Calculated properties

| crystal | space group | case | method | cell volume per atom [A^3/atom] | lab value |
|---|---|---|---|---|---|
| YTb5N4 | P-3m1 | - | r2SCAN | 18.6 | - |
| GaHf2C | P6_3/mmc | - | r2SCAN | 16.2 | - |
| PdNa2C2 | P-3m1 | - | vdW-DF-cx | 18.2 | - |
| GeSi2O6 | P212121 | - | r2SCAN | 14.4 | - |
| AlCdCsSb2 | Pnma | - | HSE06+D3 | 30.6 | - |
| PbS2 | P-3m1 | - | r2SCAN | 25.7 | - |
| CaTl4Te7 | P4/mbm | non-spin-polarized | r2SCAN+rVV10 | 31.8 | - |
| stishovite (SiO2) | P42/mnm | - | HSE06 | 7.8 | volume = 7.75 Å³/atom (diffraction) |
| Tl2Sb2O9P2 | C2/c | - | r2SCAN | 18.7 | - |
| Ti8O5N3F8 | P4/mmm | - | PBEsol | 10.6 | - |
| AlCdGe3Si3AsS | R3m | - | r2SCAN | 22.3 | - |
| CaAl2S3 | C2/m | - | r2SCAN | 24.6 | - |
| Ti3CdO7 | Cc | - | HSE06 | 11.0 | - |
| GeWO4 | Cmmm | - | r2SCAN+U | 10.4 | - |
| MgAl14O30N2H6 | P-1 | - | r2SCAN+rVV10 | 8.5 | - |
| Ga2Ge2TeSe | R3m | - | r2SCAN+D4 | 26.0 | - |